Simulation summary

Task: estimate the HSE06 result for tetragonal Hg2SiS4 [I-42m].
Answer: calculated minimum vertical gap between the valence and conduction bands 2.39 eV

Task: estimate the r2SCAN0 result for hexagonal LuYO3 [P6_3/mmc].
Answer: calculated minimum vertical gap between the valence and conduction bands 5.86 eV, mass density 7.13 g/cm3 and formation energy ΔEcp relative to the most competing phases 85 meV/atom

Q: What does HSE06 give for tetragonal ordered Sn0.5Si0.5O2 [I-4]?
A: The calculated minimum vertical gap between the valence and conduction bands is 5.43 eV and the mass density is 3.17 g/cm3.

Task: estimate the HSE06 result for Ga4GeAs2Se [I-42m].
Answer: calculated minimum vertical gap between the valence and conduction bands 1.35 eV and calculated fundamental gap including spin–orbit effects 1.24 eV

Task: estimate the HSE06 result for monoclinic Y4Te3Se4 [C2/m].
Answer: calculated minimum vertical gap between the valence and conduction bands 2.22 eV

Q: What does HSE06 give for orthorhombic ordered BiSe0.5S2.5 [Cmcm]?
A: The calculated minimum vertical gap between the valence and conduction bands is 0.48 eV.

Task: estimate the r2SCAN result for orthorhombic InWO4 [Cmmm].
Answer: calculated minimum vertical gap between the valence and conduction bands 1.08 eV

Task: estimate the HSE06 result for post-perovskite magnesium metagermanate [Cmcm].
Answer: calculated minimum vertical gap between the valence and conduction bands 4.79 eV
Experimentally, MgGeO3 (Pbca) has an optical gap of 5.68 eV (polycrystal, 295 K, diffuse reflectance).

Q: What does HSE06 give for tetragonal ordered Cd0.2Zn0.8Se [I-4]?
A: The calculated minimum vertical gap between the valence and conduction bands is 2.24 eV and the calculated fundamental gap including spin–orbit effects is 2.10 eV.
Experiment gives Cd0.2Zn0.8Se (alloy, zincblende, F-43m) a band gap of 2.37 eV (film, 300 K, spectroscopic ellipsometry).

Task: estimate the r2SCAN+rVV10 result for chalcopyrite CuBSe2.
Answer: calculated minimum vertical gap between the valence and conduction bands 1.66 eV

Q: What does HSE06 give for orthorhombic Cu3NbSe2S2 [Cmm2]?
A: The calculated minimum vertical gap between the valence and conduction bands is 2.85 eV and the calculated fundamental gap including spin–orbit effects is 2.29 eV.

Q: What does HSE06 give for orthorhombic Ca2RuO4 (dicalcium ruthenate) [Pbca]?
A: The calculated minimum vertical gap between the valence and conduction bands is 2.08 eV.

Q: What does HSE06 give for Bi2OS2 [P4/nmm]?
A: The calculated minimum vertical gap between the valence and conduction bands is 1.28 eV and the calculated fundamental gap including spin–orbit effects is 0.66 eV.
In experiments on it, the optical gap is 0.99 eV (from a Tauc plot that assumes a direct transition, at an unstated temperature, by diffuse reflectance, on a powder) and the band gap is 0.99 eV (tetragonal layered, CeOBiS2 type, powder, diffuse reflectance).

Task: estimate the HSE06 result for tetragonal Cu2BeGeS4 [I-4].
Answer: calculated minimum vertical gap between the valence and conduction bands 2.31 eV

Task: estimate the HSE06 result for fluorite calcium fluoride.
Answer: calculated minimum vertical gap between the valence and conduction bands 9.73 eV
In experiments on it, the smallest direct gap is 12.1 eV (far-UV reflectance).

Task: estimate the HSE06 result for La2MgTiO6 [P21/c].
Answer: calculated minimum vertical gap between the valence and conduction bands 5.01 eV, mass density 6.10 g/cm3 and formation energy ΔEcp relative to the most competing phases -7 meV/atom

Task: estimate the HSE06 result for monoclinic CdSe2O5 [C2/c].
Answer: calculated minimum vertical gap between the valence and conduction bands 4.70 eV and calculated fundamental gap including spin–orbit effects 4.61 eV

Q: What does HSE06 give for monoclinic NaBiO2 [C2/c]?
A: The calculated minimum vertical gap between the valence and conduction bands is 1.88 eV.

Task: estimate the HSE06 result for Ca2LuNbO6 [P21/c].
Answer: calculated minimum vertical gap between the valence and conduction bands 5.01 eV

Q: What does HSE06 give for tetragonal Li2TcF6 [P4_2/mnm]?
A: The calculated minimum vertical gap between the valence and conduction bands is 4.36 eV and the calculated fundamental gap including spin–orbit effects is 4.31 eV.

Task: estimate the HSE06 result for Sr3PbNiO6 [R-3c].
Answer: calculated minimum vertical gap between the valence and conduction bands 4.03 eV and calculated fundamental gap including spin–orbit effects 3.76 eV

Q: What does r2SCAN+rVV10 give for CsBiHgSe3 [Cmcm]?
A: The calculated minimum vertical gap between the valence and conduction bands is 1.52 eV.

Q: What does HSE06 give for monoclinic AgCd2InS4 [Cm]?
A: The calculated minimum vertical gap between the valence and conduction bands is 1.24 eV.

Task: estimate the r2SCAN+rVV10 result for tetragonal SrPb3S4 [P4/mmm].
Answer: calculated minimum vertical gap between the valence and conduction bands 0.96 eV